Relaxed structures from a DFT study of Cr on Sn's site in SnO (P4/nmm)

They can include metastable forms and reference structures, such as a clean host or a free molecule. Learned potentials proposed many of the starting structures, and made any amorphous part.

A periodic cell (CrO24Sn23, charge +4), relaxed in r2SCAN+rVV10 with forces of up to 0.17 eV/Å left:
48
Lattice="7.5891 -3.7946 4.7668 3.7946 7.5891 -4.7668 -3.7946 7.5891 4.7668" pbc="T T T"
Sn 6.613 6.606 -1.155
Sn 2.839 6.657 -1.156
Sn 2.854 10.418 -1.162
Sn 2.88 2.892 -1.131
O 2.73 0.951 0.033
O 4.699 2.814 0.044
O 8.548 2.882 -0.008
O 2.829 4.744 0.005
O 6.608 4.711 0.032
O 4.721 6.636 0.007
O 8.54 6.589 -0.01
O 0.936 6.667 0.006
O 2.862 8.532 0.001
O 0.954 10.422 0.011
O 4.739 10.431 0.009
O 0.948 2.756 0.088
Cr 0.933 0.947 0.46
Sn 0.967 8.543 1.133
Sn 4.76 8.533 1.127
Sn 4.777 0.956 1.207
Sn 8.482 4.735 1.192
Sn 0.957 4.789 1.162
Sn 4.727 4.761 1.177
Sn 0.987 12.293 1.172
Sn 6.6 -0.883 3.629
Sn 2.841 2.853 3.602
Sn 6.621 2.866 3.632
Sn -0.897 6.611 3.62
Sn 6.633 6.626 3.641
Sn 6.605 10.348 3.608
Sn 2.82 10.431 3.644
Sn 2.866 6.664 3.655
O 2.85 0.922 4.74
O 6.78 -2.85 4.802
O 6.668 0.953 4.779
O 4.735 2.838 4.782
O 6.645 4.749 4.781
O -0.953 4.753 4.754
O 2.849 4.77 4.76
O 0.932 6.703 4.772
O 4.749 6.672 4.795
O 6.69 8.531 4.787
O 2.873 8.562 4.807
O -2.843 6.731 4.857
Sn 4.717 0.934 5.912
Sn 0.961 4.74 5.912
Sn 4.741 4.743 5.933
Sn 4.758 8.561 5.94

A periodic cell (CrO24Sn23, charge +4, atomic moments summing to 3.3 μB), relaxed in r2SCAN+rVV10 with forces of up to 0.14 eV/Å left:
48
Lattice="7.5891 -3.7946 4.7668 3.7946 7.5891 -4.7668 -3.7946 7.5891 4.7668" pbc="T T T"
Sn 2.893 2.88 -1.113
Sn 2.842 6.635 -1.136
Sn 6.628 6.619 -1.127
Sn 2.836 10.436 -1.127
O 0.942 2.839 0.006
O 8.512 2.842 0.026
O 2.853 4.749 0.031
O 6.658 4.749 0.03
O 10.42 4.745 -0.011
O 0.942 6.636 0.009
O 4.732 6.637 0.002
O 8.515 6.659 0.007
O 2.846 8.527 -0.01
O 6.642 8.52 -0.01
O 4.724 10.448 0.022
O 0.954 10.458 0.025
O 2.86 12.326 0.018
O 4.745 2.877 0.054
Cr 0.951 0.948 0.467
Sn 0.946 4.741 1.133
Sn 0.959 12.364 1.131
Sn 4.738 0.95 1.179
Sn 4.759 4.773 1.168
Sn 8.561 4.754 1.159
Sn 0.965 8.538 1.151
Sn 4.747 8.536 1.154
Sn 6.591 -0.922 3.638
Sn 6.638 2.847 3.636
Sn 2.834 2.854 3.618
Sn -0.897 6.609 3.639
Sn 6.587 10.396 3.618
Sn 2.836 6.63 3.665
Sn 6.643 6.627 3.651
Sn 2.827 10.44 3.663
O 6.648 0.939 4.785
O 4.741 2.854 4.774
O 2.848 4.743 4.792
O 6.668 4.746 4.78
O 0.945 6.637 4.805
O -2.843 6.652 4.751
O 4.735 6.658 4.772
O -0.924 8.534 4.774
O 2.839 8.521 4.782
O 6.654 8.515 4.788
Sn 4.732 0.962 5.908
Sn 0.957 4.737 5.929
Sn 4.752 4.748 5.923
Sn 4.74 8.538 5.923

A periodic cell (CrO24Sn23, charge +2), relaxed in r2SCAN+rVV10 with forces of up to 0.30 eV/Å left:
48
Lattice="7.5891 -3.7946 4.7668 3.7946 7.5891 -4.7668 -3.7946 7.5891 4.7668" pbc="T T T"
Sn 6.605 6.634 -1.151
Sn 2.858 6.664 -1.162
Sn 2.846 10.396 -1.154
Sn 2.86 2.866 -1.127
O 4.706 2.829 0.033
O 8.549 2.87 -0.009
O 2.81 4.733 0.001
O 6.619 4.721 0.033
O 4.723 6.635 0.034
O 8.542 6.621 -0.016
O 0.95 6.653 -0.01
O 2.86 8.526 0.032
O 6.629 8.527 -0.007
O 0.949 10.405 0.035
O 4.73 10.432 -0.004
O 2.748 0.953 0.107
O 0.958 2.756 0.101
Cr 0.931 0.941 0.522
Sn 4.762 0.967 1.2
Sn 8.515 4.749 1.177
Sn 0.949 4.798 1.176
Sn 4.728 4.752 1.181
Sn 0.951 8.513 1.171
Sn 4.755 8.547 1.159
Sn 0.965 12.299 1.17
Sn 6.619 -0.919 3.633
Sn 2.825 2.835 3.588
Sn 6.643 2.859 3.603
Sn -0.897 6.642 3.639
Sn 6.649 6.616 3.625
Sn 2.876 6.676 3.638
Sn 2.819 10.426 3.643
Sn 6.589 10.386 3.606
O 4.742 2.834 4.732
O -0.972 4.755 4.744
O 2.846 4.763 4.727
O 6.733 -2.853 4.834
O 6.689 0.946 4.763
O 6.646 4.732 4.767
O 0.951 6.689 4.776
O 4.768 6.671 4.78
O -2.865 6.765 4.832
O 6.691 8.541 4.751
O 2.868 8.559 4.829
Sn 4.729 0.955 5.894
Sn 0.964 4.73 5.89
Sn 4.738 4.732 5.902
Sn 4.776 8.553 5.933

A periodic cell (CrO24Sn23, charge +2, atomic moments summing to 3.3 μB), relaxed in r2SCAN+rVV10 with forces of up to 0.15 eV/Å left:
48
Lattice="7.5891 -3.7946 4.7668 3.7946 7.5891 -4.7668 -3.7946 7.5891 4.7668" pbc="T T T"
Sn 2.876 2.882 -1.129
Sn 6.652 6.645 -1.144
Sn 2.843 6.658 -1.144
Sn 2.843 10.406 -1.14
O 2.857 0.964 0.024
O 8.517 2.826 0.014
O 0.936 2.884 -0.012
O 4.739 2.866 0.04
O 6.66 4.734 0.002
O 10.421 4.735 -0.013
O 2.863 4.769 0.006
O 4.748 6.649 0.001
O 8.53 6.647 0.038
O 0.939 6.656 0.008
O 2.846 8.525 0.032
O 0.952 10.42 0.016
O 4.736 10.408 0.011
O 0.955 14.203 -0.008
Cr 0.942 0.954 0.464
Sn 0.969 12.347 1.147
Sn 4.723 0.965 1.19
Sn 0.951 4.736 1.153
Sn 8.559 4.735 1.155
Sn 4.766 4.773 1.164
Sn 0.955 8.539 1.166
Sn 4.755 8.532 1.169
Sn 6.599 -0.908 3.627
Sn 2.842 2.84 3.613
Sn 6.635 2.857 3.637
Sn -0.91 6.619 3.641
Sn 2.818 6.648 3.65
Sn 6.642 6.63 3.638
Sn 2.827 10.424 3.647
Sn 6.607 10.389 3.622
O 2.864 0.953 4.782
O 6.636 0.976 4.778
O 4.739 2.864 4.777
O -0.922 4.72 4.754
O 2.84 4.744 4.766
O 6.654 4.744 4.791
O 0.939 6.648 4.826
O 4.726 6.646 4.776
O 2.832 8.54 4.803
O 6.647 8.514 4.787
Sn 4.738 0.965 5.937
Sn 0.959 4.715 5.933
Sn 4.738 4.748 5.926
Sn 4.739 8.533 5.933

A periodic cell (CrO24Sn23, atomic moments summing to 3.3 μB), relaxed in r2SCAN+rVV10:
48
Lattice="7.5891 -3.7946 4.7668 3.7946 7.5891 -4.7668 -3.7946 7.5891 4.7668" pbc="T T T"
Sn 2.878 2.879 -1.151
Sn 2.856 6.674 -1.141
Sn 6.622 6.661 -1.137
Sn 2.851 10.402 -1.132
O 8.526 2.843 0.033
O 0.957 2.875 -0.013
O 4.746 2.86 0.022
O 10.413 4.742 0
O 2.86 4.77 -0.004
O 6.642 4.761 0.006
O 0.959 6.645 0.01
O 4.742 6.652 0.037
O 8.524 6.657 0.009
O 6.636 8.538 0.044
O 0.953 10.437 0.016
O 4.744 10.417 0.035
O 2.866 12.309 0
O 0.956 14.204 -0.01
O 2.845 8.537 0.056
Cr 0.958 0.951 0.458
Sn 4.719 0.954 1.178
Sn 0.958 4.726 1.16
Sn 4.754 4.755 1.171
Sn 8.555 4.754 1.172
Sn 0.94 8.539 1.179
Sn 4.747 8.539 1.202
Sn 0.963 12.356 1.166
Sn 6.61 -0.916 3.621
Sn 2.819 2.813 3.61
Sn 6.65 2.851 3.622
Sn -0.91 6.61 3.617
Sn 2.842 6.648 3.629
Sn 6.642 6.637 3.64
Sn 2.843 10.438 3.642
Sn 6.602 10.4 3.635
O 4.729 2.843 4.749
O 2.838 4.723 4.744
O 6.643 0.962 4.779
O 6.633 4.742 4.786
O 0.957 6.637 4.791
O 4.732 6.638 4.79
O -0.915 8.542 4.752
O 2.837 8.542 4.793
O 6.634 8.529 4.798
Sn 4.742 0.964 5.929
Sn 0.962 4.732 5.928
Sn 4.728 4.729 5.915
Sn 4.728 8.534 5.947

A periodic cell (CrO24Sn23, charge +1, atomic moments summing to 1.1 μB), relaxed in r2SCAN+rVV10 with forces of up to 0.24 eV/Å left:
48
Lattice="7.5891 -3.7946 4.7668 3.7946 7.5891 -4.7668 -3.7946 7.5891 4.7668" pbc="T T T"
Sn 2.843 6.666 -1.151
Sn 2.858 10.411 -1.152
Sn 2.87 2.879 -1.143
Sn 6.646 6.653 -1.135
O 2.852 0.959 0.02
O 8.529 2.835 0.015
O 0.951 2.872 -0.02
O 4.736 2.861 0.025
O 6.65 4.739 0.006
O 10.419 4.739 0.013
O 2.862 4.763 -0.008
O 4.741 6.646 0.005
O 8.538 6.649 0.026
O 0.944 6.651 0.004
O 2.849 8.536 0.027
O 6.646 8.544 0.021
O 0.951 10.423 -0.006
O 4.74 10.424 0.02
O 0.951 14.222 0
Cr 0.947 0.963 0.486
Sn 0.96 4.727 1.149
Sn 0.966 12.341 1.135
Sn 4.719 0.964 1.173
Sn 8.555 4.742 1.162
Sn 4.76 4.766 1.165
Sn 0.942 8.542 1.153
Sn 4.751 8.536 1.173
Sn 6.612 -0.923 3.621
Sn 2.819 2.824 3.592
Sn 6.644 2.848 3.617
Sn -0.919 6.625 3.617
Sn 2.826 6.648 3.632
Sn 6.64 6.637 3.623
Sn 2.833 10.429 3.645
Sn 6.61 10.403 3.616
O 4.734 2.847 4.742
O 2.842 4.735 4.744
O 6.652 0.962 4.768
O -0.93 4.734 4.752
O 6.636 4.738 4.764
O 0.942 6.649 4.802
O 4.734 6.645 4.773
O 2.836 8.542 4.798
O 6.643 8.529 4.777
Sn 4.744 0.972 5.924
Sn 0.969 4.73 5.927
Sn 4.734 4.73 5.913
Sn 4.734 8.528 5.936

A periodic cell (CrO24Sn23, charge +1, atomic moments summing to 2.5 μB), relaxed in r2SCAN+rVV10 with forces of up to 0.17 eV/Å left:
48
Lattice="7.5891 -3.7946 4.7668 3.7946 7.5891 -4.7668 -3.7946 7.5891 4.7668" pbc="T T T"
Sn 2.869 2.878 -1.137
Sn 2.858 6.673 -1.149
Sn 6.634 6.654 -1.143
Sn 2.851 10.397 -1.138
O 2.841 0.959 0.026
O 8.532 2.836 0.019
O 0.943 2.879 0.002
O 4.736 2.856 0.026
O 6.649 4.744 0.004
O 10.432 4.743 0.004
O 2.86 4.773 -0.009
O 4.747 6.648 0.022
O 8.529 6.649 0.019
O 0.952 6.655 -0.007
O 2.85 8.53 0.049
O 6.648 8.537 0.031
O 0.954 10.421 0.01
O 4.741 10.414 0.026
O 0.953 14.209 0.012
Cr 0.943 0.956 0.49
Sn 4.726 0.962 1.186
Sn 0.956 4.743 1.152
Sn 8.553 4.741 1.162
Sn 4.756 4.76 1.166
Sn 0.943 8.536 1.17
Sn 4.753 8.534 1.19
Sn 0.966 12.342 1.158
Sn 6.609 -0.911 3.627
Sn 2.827 2.824 3.609
Sn 6.639 2.856 3.623
Sn -0.921 6.618 3.637
Sn 6.643 6.63 3.632
Sn 2.833 6.652 3.637
Sn 2.837 10.429 3.64
Sn 6.614 10.395 3.631
O 2.838 4.736 4.749
O 6.644 0.974 4.774
O 4.73 2.852 4.758
O -0.929 4.716 4.755
O 6.636 4.738 4.781
O 4.734 6.645 4.782
O 0.944 6.65 4.804
O 2.839 8.545 4.806
O 6.647 8.518 4.787
Sn 4.742 0.965 5.929
Sn 0.963 4.726 5.926
Sn 4.733 4.739 5.921
Sn 4.74 8.533 5.94

A periodic cell (CrO50Sn49, atomic moments summing to 3.3 μB), relaxed in r2SCAN+rVV10:
100
Lattice="0 -11.3837 4.7668 -7.5891 3.7946 9.5336 -11.3837 3.7946 -4.7668" pbc="T T T"
Sn -12.326 -0.948 -1.152
Sn -8.538 -0.946 -1.15
Sn -12.317 2.863 -1.151
Sn -8.556 2.863 -1.15
O -10.432 -4.718 -0.025
O -12.338 -2.841 0.008
O -8.529 -2.838 0.009
O -4.745 -2.844 0.014
O -10.433 -0.957 0.004
O -2.853 -0.955 0.018
O -6.642 -0.94 0.011
O -12.324 0.959 -0.013
O -8.543 0.961 -0.011
O -4.739 0.956 0.012
O -14.223 2.849 -0.018
O -10.436 2.853 0.027
Cr -10.432 -6.642 0.445
Sn -14.226 0.955 1.14
Sn -6.669 -6.647 1.155
Sn -10.433 -2.872 1.161
Sn -2.853 -2.854 1.167
Sn -6.637 -2.837 1.164
Sn -10.434 0.942 1.153
Sn -6.644 0.962 1.151
Sn -2.823 0.955 1.165
Sn -14.235 4.738 1.153
Sn -4.744 -8.54 3.616
Sn -0.981 -8.507 3.604
Sn -12.32 -4.765 3.611
Sn -8.559 -4.763 3.617
Sn -4.745 -4.742 3.614
Sn -12.333 -0.956 3.605
Sn -8.542 -0.953 3.604
Sn -4.75 -0.948 3.613
Sn -16.13 2.839 3.624
Sn -12.329 2.843 3.619
Sn -8.541 2.847 3.621
O -0.975 -10.435 4.748
O -18.024 6.61 4.743
O -6.649 -8.53 4.754
O -2.85 -8.528 4.774
O -12.331 -6.643 4.796
O -8.546 -6.642 4.797
O -4.742 -6.636 4.767
O -14.223 -4.755 4.752
O -10.441 -4.754 4.793
O -6.654 -4.748 4.751
O -2.843 -4.74 4.767
O -12.33 -2.863 4.752
O -8.549 -2.86 4.751
O -4.747 -2.845 4.767
O -14.224 -0.955 4.768
O -10.437 -0.955 4.76
O -6.651 -0.952 4.766
O -16.124 0.948 4.779
O -12.329 0.941 4.763
O -8.541 0.945 4.764
O -4.75 0.944 4.767
O -14.224 2.84 4.771
O -10.434 2.841 4.775
O -6.641 2.844 4.768
O -16.119 4.731 4.777
O -12.329 4.735 4.781
Sn -6.64 -6.638 5.918
Sn -2.851 -6.632 5.926
Sn -14.224 -2.858 5.912
Sn -6.65 -2.852 5.909
Sn -10.439 -2.848 5.92
Sn -14.22 0.944 5.922
Sn -10.436 0.939 5.92
Sn -6.646 0.945 5.921
Sn -14.224 4.73 5.931
Sn -18.022 4.767 5.932
Sn -10.438 -6.643 5.957
Sn -4.744 -8.544 8.375
Sn -16.094 -4.784 8.369
Sn -12.329 -4.748 8.397
Sn -8.538 -4.744 8.396
Sn -4.742 -4.741 8.39
Sn -12.335 -0.951 8.396
Sn -8.537 -0.954 8.393
Sn -16.09 -0.914 8.373
Sn -8.576 2.811 8.376
Sn -12.335 2.851 8.397
O -8.537 -6.642 9.549
O -4.741 -6.647 9.532
O -14.225 -4.761 9.543
O -10.437 -4.745 9.548
O -6.638 -4.745 9.544
O -16.098 -2.851 9.501
O -12.342 -2.85 9.543
O -8.54 -2.847 9.546
O -10.44 -0.952 9.543
O -14.226 -0.941 9.549
O -6.641 -0.945 9.547
O -8.547 0.941 9.549
Sn -10.434 -6.647 10.7
Sn -6.633 -6.645 10.688
Sn -10.445 -2.847 10.694
Sn -6.641 -2.841 10.697

A periodic cell (CrO24Sn23, net moment 4 μB), relaxed in HSE06:
48
Lattice="7.5891 -3.7946 4.7668 3.7946 7.5891 -4.7668 -3.7946 7.5891 4.7668" pbc="T T T"
Sn 2.887 2.881 -1.143
Sn 2.853 6.665 -1.117
Sn 6.631 6.658 -1.114
Sn 2.847 10.413 -1.115
O 8.521 2.841 0.037
O 0.962 2.89 -0.026
O 4.753 2.865 0.022
O 10.393 4.743 -0.007
O 2.868 4.769 -0.003
O 6.645 4.763 0.005
O 0.958 6.645 0.006
O 4.746 6.657 0.039
O 8.525 6.664 0.015
O 2.846 8.539 0.049
O 6.639 8.542 0.048
O 0.95 10.438 0.011
O 4.745 10.418 0.033
O 2.867 12.309 0.004
O 0.955 14.187 -0.02
Cr 0.955 0.951 0.423
Sn 0.961 4.726 1.139
Sn 0.957 12.355 1.15
Sn 4.721 0.954 1.156
Sn 4.758 4.757 1.157
Sn 8.556 4.755 1.16
Sn 0.941 8.539 1.162
Sn 4.746 8.542 1.19
Sn 6.607 -0.916 3.631
Sn 2.831 2.821 3.637
Sn 6.645 2.85 3.635
Sn -0.908 6.607 3.628
Sn 2.84 6.642 3.646
Sn 6.598 10.4 3.648
Sn 6.633 6.638 3.656
Sn 2.845 10.437 3.653
O -0.901 8.542 4.743
O 6.641 0.961 4.779
O 4.731 2.843 4.761
O 2.839 4.719 4.755
O 6.63 4.742 4.787
O 0.958 6.629 4.793
O 4.727 6.633 4.796
O 2.836 8.538 4.787
O 6.623 8.528 4.8
Sn 4.746 0.965 5.923
Sn 0.961 4.729 5.918
Sn 4.73 4.731 5.91
Sn 4.722 8.531 5.934

A periodic cell (CrO24Sn23, charge +2), relaxed in HSE06:
48
Lattice="7.5891 -3.7946 4.7668 3.7946 7.5891 -4.7668 -3.7946 7.5891 4.7668" pbc="T T T"
Sn 2.872 2.86 -1.114
Sn 6.638 6.631 -1.135
Sn 2.843 6.653 -1.139
Sn 2.838 10.417 -1.15
O 0.965 2.797 -0.003
O 8.528 2.829 0.023
O 4.737 2.861 0.036
O 6.651 4.721 0.009
O 10.422 4.747 0.037
O 2.843 4.754 -0.002
O 4.736 6.636 -0.001
O 8.521 6.637 0.027
O 0.945 6.657 0.011
O 2.852 8.528 0.006
O 0.951 10.418 0.015
O 4.717 10.428 -0.001
O 2.83 0.963 0.062
Cr 0.928 0.951 0.476
Sn 0.96 4.746 1.145
Sn 4.759 4.763 1.145
Sn 0.963 8.539 1.138
Sn 4.747 8.537 1.134
Sn 0.972 12.337 1.132
Sn 4.72 0.968 1.196
Sn 8.548 4.735 1.161
Sn 6.601 -0.934 3.634
Sn 6.636 2.844 3.649
Sn 2.845 2.85 3.626
Sn 6.641 6.628 3.65
Sn -0.906 6.656 3.639
Sn 6.604 10.409 3.629
Sn 2.836 6.655 3.683
Sn 2.836 10.416 3.672
O -0.957 4.752 4.737
O -2.866 6.712 4.742
O 6.669 0.944 4.784
O 2.844 0.952 4.766
O 4.75 2.845 4.779
O 6.653 4.739 4.779
O 2.851 4.751 4.778
O 0.938 6.661 4.82
O 4.745 6.658 4.788
O 2.851 8.539 4.826
O 6.681 8.532 4.767
Sn 4.731 0.95 5.913
Sn 0.944 4.727 5.91
Sn 4.753 4.739 5.92
Sn 4.76 8.543 5.924

A periodic cell (CrO24Sn23, charge +2, net moment 4 μB), relaxed in HSE06:
48
Lattice="7.5891 -3.7946 4.7668 3.7946 7.5891 -4.7668 -3.7946 7.5891 4.7668" pbc="T T T"
Sn 2.889 2.89 -1.123
Sn 2.834 6.642 -1.126
Sn 6.668 6.642 -1.12
Sn 2.836 10.417 -1.128
O 2.897 0.969 0.001
O 8.506 2.815 0.02
O 0.938 2.903 -0.033
O 4.751 2.879 0.041
O 6.671 4.735 0.002
O 10.383 4.731 -0.027
O 2.875 4.768 0.019
O 4.753 6.649 -0.003
O 0.933 6.651 0.012
O 2.843 8.522 0.018
O 0.948 10.426 0.016
O 4.733 10.404 0.006
O 0.957 14.183 -0.027
O 8.529 6.653 0.055
Cr 0.943 0.954 0.421
Sn 0.951 4.729 1.14
Sn 8.566 4.732 1.148
Sn 0.96 8.541 1.144
Sn 4.752 8.533 1.148
Sn 0.966 12.352 1.137
Sn 4.721 0.966 1.17
Sn 4.776 4.774 1.153
Sn 6.588 -0.903 3.636
Sn 2.853 2.848 3.638
Sn -0.9 6.613 3.646
Sn 6.596 10.385 3.628
Sn 6.629 2.855 3.656
Sn 2.814 6.642 3.667
Sn 6.635 6.635 3.655
Sn 2.831 10.426 3.663
O 2.866 0.96 4.783
O 6.629 0.979 4.786
O 4.741 2.875 4.791
O -0.919 4.718 4.759
O 2.84 4.742 4.78
O 6.658 4.749 4.795
O 0.941 6.637 4.832
O 4.717 6.643 4.781
O 2.826 8.534 4.794
O 6.637 8.512 4.797
Sn 4.737 0.969 5.93
Sn 0.953 4.71 5.924
Sn 4.742 4.753 5.923
Sn 4.729 8.531 5.924

A periodic cell (CrO24Sn23, net moment 4 μB), relaxed in DD-RSH-CAM:
48
Lattice="7.5891 -3.7946 4.7668 3.7946 7.5891 -4.7668 -3.7946 7.5891 4.7668" pbc="T T T"
Sn 2.891 2.883 -1.126
Sn 2.857 6.665 -1.099
Sn 6.632 6.662 -1.092
Sn 2.848 10.413 -1.094
O 8.519 2.839 0.038
O 0.962 2.903 -0.036
O 4.755 2.867 0.022
O 10.38 4.744 -0.014
O 2.872 4.773 -0.001
O 6.646 4.768 0.003
O 0.962 6.643 0.002
O 4.748 6.657 0.044
O 8.522 6.668 0.016
O 0.951 10.438 0.008
O 4.746 10.419 0.037
O 2.868 12.304 0.006
O 0.954 14.174 -0.028
O 2.846 8.539 0.051
O 6.64 8.544 0.053
Cr 0.954 0.951 0.408
Sn 4.721 0.953 1.138
Sn 0.96 4.724 1.123
Sn 4.762 4.756 1.141
Sn 8.557 4.755 1.143
Sn 0.94 8.539 1.143
Sn 0.954 12.357 1.134
Sn 4.747 8.544 1.175
Sn 6.604 -0.912 3.646
Sn -0.906 6.603 3.645
Sn 2.831 2.821 3.659
Sn 6.644 2.849 3.651
Sn 2.839 6.639 3.664
Sn 6.631 6.638 3.673
Sn 2.845 10.437 3.672
Sn 6.594 10.398 3.665
O -0.888 8.542 4.735
O 6.639 0.964 4.779
O 4.729 2.844 4.762
O 2.839 4.715 4.758
O 6.63 4.741 4.786
O 0.959 6.625 4.792
O 4.725 6.631 4.797
O 2.834 8.536 4.784
O 6.619 8.526 4.801
Sn 4.746 0.967 5.907
Sn 0.961 4.729 5.903
Sn 4.731 4.732 5.892
Sn 4.717 8.53 5.916

A periodic cell (CrO24Sn23, charge +2), relaxed in DD-RSH-CAM with forces of up to 0.10 eV/Å left:
48
Lattice="7.5891 -3.7946 4.7668 3.7946 7.5891 -4.7668 -3.7946 7.5891 4.7668" pbc="T T T"
Sn 2.878 2.871 -1.094
Sn 2.841 6.643 -1.103
Sn 6.66 6.642 -1.108
Sn 2.837 10.421 -1.116
O 2.879 0.968 0.035
O 8.513 2.822 0.015
O 0.951 2.879 -0.028
O 4.752 2.878 0.034
O 6.675 4.733 0
O 10.393 4.735 -0.003
O 2.872 4.762 0.013
O 4.753 6.647 0.005
O 8.528 6.649 0.039
O 0.94 6.654 0.015
O 2.849 8.525 0.019
O 0.948 10.428 0.011
O 4.727 10.41 0.011
O 0.943 14.199 -0.032
Cr 0.938 0.949 0.438
Sn 0.954 4.721 1.121
Sn 8.568 4.735 1.141
Sn 4.779 4.77 1.131
Sn 0.961 8.546 1.123
Sn 4.75 8.535 1.138
Sn 0.966 12.361 1.12
Sn 4.716 0.965 1.158
Sn 6.607 10.402 3.646
Sn 6.602 -0.923 3.65
Sn 2.847 2.846 3.655
Sn 6.634 2.852 3.672
Sn -0.913 6.638 3.663
Sn 2.814 6.642 3.688
Sn 6.632 6.635 3.669
Sn 2.833 10.424 3.678
O -0.926 4.733 4.748
O 2.857 0.959 4.786
O 6.643 0.967 4.778
O 4.742 2.863 4.782
O 2.837 4.74 4.776
O 6.658 4.748 4.791
O 0.938 6.643 4.823
O 4.717 6.644 4.779
O 2.83 8.535 4.794
O 6.643 8.518 4.784
Sn 4.741 0.962 5.905
Sn 0.946 4.717 5.904
Sn 4.741 4.746 5.901
Sn 4.731 8.534 5.898

A periodic cell (CrO24Sn23, charge +2, net moment 4 μB), relaxed in DD-RSH-CAM with forces of up to 0.10 eV/Å left:
48
Lattice="7.5891 -3.7946 4.7668 3.7946 7.5891 -4.7668 -3.7946 7.5891 4.7668" pbc="T T T"
Sn 2.896 2.894 -1.108
Sn 2.837 6.643 -1.104
Sn 6.667 6.646 -1.096
Sn 2.836 10.417 -1.105
O 8.498 2.811 0.02
O 0.941 2.911 -0.043
O 4.757 2.883 0.041
O 6.671 4.738 0.001
O 10.372 4.731 -0.035
O 2.881 4.771 0.019
O 0.935 6.652 0.011
O 4.754 6.651 0.005
O 2.841 8.522 0.025
O 0.948 10.425 0.016
O 4.732 10.403 0.011
O 0.958 14.174 -0.037
O 8.525 6.658 0.054
Cr 0.945 0.953 0.41
Sn 4.719 0.964 1.147
Sn 0.951 4.727 1.116
Sn 8.567 4.734 1.126
Sn 4.778 4.774 1.141
Sn 0.959 8.54 1.129
Sn 4.75 8.534 1.14
Sn 0.963 12.355 1.114
Sn 6.59 10.381 3.645
Sn 6.583 -0.898 3.651
Sn 2.852 2.847 3.66
Sn 6.631 2.856 3.671
Sn -0.894 6.606 3.662
Sn 2.813 6.639 3.682
Sn 6.634 6.634 3.671
Sn 2.83 10.427 3.678
O 2.865 0.963 4.792
O 6.626 0.983 4.785
O 4.742 2.876 4.789
O -0.916 4.714 4.761
O 2.84 4.739 4.782
O 6.66 4.748 4.797
O 0.945 6.631 4.831
O 4.714 6.64 4.782
O 2.823 8.533 4.789
O 6.63 8.509 4.798
O -0.884 8.558 4.756
Sn 4.739 0.971 5.915
Sn 0.953 4.71 5.909
Sn 4.742 4.752 5.906
Sn 4.724 8.529 5.908
